At the r²SCAN level, LiKS [P4/nmm] shows a formation energy per atom of -1.43 eV/atom.

Experiment gives AlHfPd2 (Fm-3m) a linear thermal expansion coefficient of 14 10⁻⁶/K (cubic Heusler, 293 to 723 K, high-temperature powder x-ray diffraction). At the PBEsol, fully quasi-harmonic level, Heusler AlHfPd2 shows a fully quasi-harmonic average linear thermal expansivity at 300 K using the PBEsol functional of 13.8 ppm/K.

According to r2SCAN+rVV10, cubic perovskite PbRbI3 has a computed band-gap energy of 1.57 eV.

In experiments on K2SiF6 (Fm-3m), the highest zone-centre phonon is 722 cm⁻¹ (cubic, powder, infrared and INS). According to r²SCAN, cubic K2SiF6 [Fm-3m] (remark: without LO-TO splitting) has a highest Γ-point phonon frequency of 733 cm⁻¹.

At the PBEsol level, inverse perovskite InLu3N shows an electrical resistivity anisotropy ratio (max/min) of 1.00, an electrical resistivity due to phonon scattering at 300 K along the least resistive direction of 21.10 uOhm cm, a resistivity of a square wire of width 8 nm at 300 K of 47.6 uOhm cm, a Drude relaxation time at 300 K of 20.2 fs, a ħω_p (PBEsol) of 3.39 eV and an electron-phonon resistivity at 77 K in the Ziman approximation of 3.40 uOhm cm.

At the r2SCAN+D4, averaged at 300 K level, TiNBr [R-3m] shows an average hole effective mass of 1.17 m₀.

According to G0W0@r2SCAN (with r2SCAN's spin-orbit coupling added), CdKAs [P63/mmc] has a computed smallest direct gap from G0W0 with spin-orbit coupling of 0.37 eV and a computed minimum direct gap minus fundamental gap from G0W0 with spin-orbit coupling of 0.00 eV.

At the Boltzmann equation in r2SCAN level, half-Heusler AlLiSi shows an average κL (r2SCAN, 300 K) of 20.18 W m-1 K-1.

According to r²SCAN, SnTi2C MAX phase has a formation energy per atom of -0.80 eV/atom.

At the LDA against the same mixture level, HgNi [Pm-3m] (compare: mixture) shows a LDA energy relative to the mixture of competing phases of 124 meV/atom.

According to PBEsol, Reuss's bound at 300 K, beta″-Al3Mg has a PBEsol Reuss bulk modulus KR at 300 K of 63 GPa.

According to r2SCAN+D4, HfNCl [Pmmn] has a net magnetization of 0.00 μ_B/atom.

According to r²SCAN, Cu2MgSiS4 [Pmn21] has a net magnetization of 0.00 μ_B/atom.

At the AMSET (r2SCAN's bands fitted to HSE06's, with spin-orbit coupling) level, AgMg2InS4 [Pmn21] (temperature: 300, bands: hse06, carriers: holes, doping: 19) shows a S (AMSET, p = 10¹⁹ cm⁻³, T = 300 K) of 378 μV/K, a maximum p-type power factor at 300 K from AMSET of 12.0 μW/(cm K²) and a p-type zT_max at 300 K for an assumed κ_lat of 0.23.

At the r²SCAN level, Na2ZnC2O6 [R-3m] shows an atomic volume of 10.6 Å³/atom.

According to PBEsol, Pt3Sc2Si2 [Pbam] has a signed spin polarisation of the current (majority +, minority −) of 0.0 %.

At the r²SCAN level, K3CoF6 [Fm-3m] shows a net magnetization of 0.00 μ_B/atom.

According to r²SCAN, Cs2AgAlF6 [Fm-3m] has an ε∞ of 2.43, a lowest zone-centre optical mode frequency of 77 cm⁻¹ and an ω_max(Γ) with LO–TO splitting of 604 cm⁻¹.

At the PBEsol level, AlNi2Lu [Fm-3m] shows an atomic volume of 14.4 Å³/atom.

According to r²SCAN, AgYS2 [P3m1] has a ρ of 4.64 g/cm³, a decomposition energy ΔEd (compound minus competing phases) of 8 meV/atom and an atomisation energy per atom of 4.78 eV/atom.

At the r²SCAN level, AlHfAu2 [Fm-3m] shows a net magnetization of 0.00 μ_B/atom.

At the r2SCAN, of the electrons alone, at long wavelengths level, Ba2SbI [R-3m] shows a Δn of 0.196 and an index of refraction (n) of 2.441.

According to r²SCAN, BeHfSi [P63/mmc] has a ρ of 8.52 g/cm³, a decomposition energy ΔEd (compound minus competing phases) of -89 meV/atom, an atomisation energy per atom of 5.63 eV/atom and an electronic density of states at the Fermi level N(EF) of 0.12 per eV per atom.

According to r2SCAN+rVV10, MgKAs [P63/mmc] has a ρ of 2.65 g/cm³, a decomposition energy ΔEd (compound minus competing phases) of 149 meV/atom and an atomisation energy per atom of 2.64 eV/atom.

At the anisotropic Eliashberg theory in r2SCAN level, fluorite-type RhH2 shows a r2SCAN superconducting critical temperature from the anisotropic Eliashberg equations of 0.4 K.

At the r2SCAN, for the best-conducting or the mean polarisation level, Ta4NiSi [P4/mcc] (wavelength: 633, thickness: 10) shows a lowest plasmon energy (best-conducting or mean polarization) of 21.40 eV.

At the HSE06 level, HfRb2F6 [P-3m1] shows a computed smallest direct gap of 9.66 eV.

According to G0W0@r2SCAN (with r2SCAN's spin-orbit coupling added), InLuSe2 [R-3m] has a computed smallest direct gap from G0W0 with spin-orbit coupling of 2.41 eV and a computed minimum direct gap minus fundamental gap from G0W0 with spin-orbit coupling of 1.16 eV.

At the r²SCAN level, Pt2LuSi [Pnma] shows a shear modulus of 65 GPa and a modulus of elasticity in tension of 172 GPa.

According to isotropic Eliashberg theory in r2SCAN, Al3PtBa [I4mm] has an isotropic Eliashberg Tc (r2SCAN) of 0.9 K.

According to r2SCAN+D4, ScOBr [P4/nmm] has a net magnetization of 0.00 μ_B/atom.

According to HSE06, NbLaBa2O6 [C2/m] has a computed smallest direct gap of 4.67 eV and a computed fundamental gap including spin–orbit effects of 4.58 eV.